| compound | symmetry | case | functional | remark | result | experiment |
|---|---|---|---|---|---|---|
| wurtzite InAs | P63mc | - | PBEsol | - | V/N 28.2 Å^3/atom | InAs (F-43m): volume = 27.79 Å³/atom (diffraction) |
| Y2Mo2O7 | #227 | - | PBEsol | - | density of states within about 0.4 eV of the Fermi energy 0.305 states/eV per atom; spin polarization near the Fermi level 74.11 %; largest local spin magnetic moment μ_spin 1.686 μ_B | - |
| GaAl3As3Bi | R3m | - | LDA | - | incompressibility 64 GPa | - |
| ScSb3Se2Te4 | #160 | - | PBE+D3(BJ) | - | formation energy from the elements -0.47 eV per atom | - |
| Ge2ZrTiO6 | #99 | - | r2SCAN | doubtful: it includes the strain energy of another functional's geometry | formation energy from the elements -2.38 eV per atom | - |
| SrCrNiO4 | #59 | - | PBE+U | - | formation energy from the elements -2.17 eV per atom | - |
| half-Heusler HfPdSn | #216 | - | PET-MAD-S 1.6 (machine-learned potential) | - | V/N 21.0 Å^3/atom | volume = 20.83 Å³/atom (diffraction) |
| KLiSe | #129 | +0.8% strain applied along the [100] axis | r²SCAN+D3(BJ) | - | elastic strain energy 0.231 meV atom⁻¹; uniaxial stress σ (positive in tension) 0.388 GPa | - |
| chalcopyrite ZnSiAs2 | - | biaxially strained by -3% in the (100) plane, cell otherwise fixed | PBEsol | doubtful | average high-frequency dielectric constant 12.46; isotropically averaged refractive index n(λ → ∞) 3.529 | unstrained ZnSiAs2 (I-42d): electronic permittivity = 10.475 (along c), refractive index = 3.1 (experimental value quoted from a compilation) |
| LiNO3 | #167 | - | HSE06@PBE | - | calculated energy band gap 5.38 eV | - |
| isoferroplatinum (Pt3Fe) | - | - | LDA | not the ground state | magnetization M 1.00 μ_B/atom | Fe0.25Pt0.75 (alloy, Fm-3m): saturation moment per atom = 0.94 μB (4.2 K, magnetization) |
| B4 MgO | - | [1-100], [11-20] shear strain component = +3.38% | PET-OMAD-S (machine-learned potential) | - | elastic strain energy 1.832 meV atom⁻¹; stress in shear 1.477 GPa | - |
| Zn2SSe | P3m1 | +1.6% biaxial strain in the (0001) plane, other dimensions held | HSE06 | - | calculated Eg^dir 2.562 eV | - |
| CsVF4 | #59 | - | r2SCAN | - | largest local spin magnetic moment μ_spin 1.850 μ_B | - |
| NaLiCr2F8 | #71 | under biaxial strain of +0.8% in the (100) plane | PBEsol | - | calculated energy band gap 1.40 eV | - |
| ScInGeSiO7 | #1 | - | PBEsol | - | CBM effective mass 0.43 m0 | - |
| Sc4Ga3BN8 | #6 | - | PET-OMat-S (machine-learned potential) | without LO-TO splitting | ω_max(Γ) 951 cm^-1 | - |
| Ti2VMoN2 | #44 | +1% strain applied along the [010] axis | LDA | - | density of states within about 0.2 eV of the Fermi energy 0.699 states/eV per atom; elastic strain energy 1.199 meV atom⁻¹; uniaxial stress σ (positive in tension) 3.909 GPa | - |
| Ge2SSe | - | ultrathin sheet | r²SCAN+rVV10 | doubtful: it relaxed to a cell whose proportions differ from the given one's by over 8% | CBM effective mass 0.43 m0 | - |
| Pb2SnTiO6 | R3m | - | HSE06 | - | calculated Eg^dir 3.843 eV | - |
| Li2H2SeO5 | #4 | uniaxially strained by -2.4% along [001], zero transverse strain | PBEsol | - | CBM effective mass 0.75 m0 | - |
| WMoSe4 | - | ultrathin sheet, biaxial in-plane strain ε = -0.5% | PBEsol | - | harmonic mean of the directional hole effective masses 0.545 m0; elastic strain energy 0.873 meV atom⁻¹; average in-plane stress σ2D (+ tensile, − compressive) -0.755 N/m | - |
| Hg2SeTe | P3m1 | - | LDA | - | incompressibility 50 GPa | - |
| Li5TaO5 | #12 | +1.5% strain applied along the [100] axis | PBE | - | maximum first-shell bond length around oxygen 2.159 Å; average transverse strain -0.246 % | - |
| B1 GaAs | - | - | LDA | - | density of states within about 0.2 eV of the Fermi energy 0.552 states/eV per atom; mean Fermi speed 9.690 10⁵ m/s | - |
| cubic BaTiO3 | #221 | - | PBEsol | - | V/N 12.6 Å^3/atom | volume = 12.87 Å³/atom (diffraction) |
| Cu6AlGe | #25 | under biaxial strain of +1% in the (100) plane | PBEsol | - | density of states within about 0.2 eV of the Fermi energy 0.282 states/eV per atom; elastic strain energy 1.940 meV atom⁻¹; average in-plane stress (tensile positive) 2.491 GPa | - |
| MgI2 | - | sheet | PBE | - | VBM depth below vacuum 6.47 eV | - |
| CoPd | #187 | - | PBEsol | - | magnetization M 1.10 μ_B/atom | CoPd (phase not stated): saturation moment per atom = 1.16 μB |
| InAlPSb | #25 | 2 GPa | PBE | - | density of states within about 0.2 eV of the Fermi energy 0.361 states/eV per atom; mean Fermi speed 9.492 10⁵ m/s | - |
| B3 ZnO | - | - | BLYP | - | CBM effective mass 0.13 m0 | ZnO (P63mc): electron mass = 0.3 m_e |
| Sn7C | #156 | - | PBEsol | - | formation energy from the elements 0.48 eV per atom | - |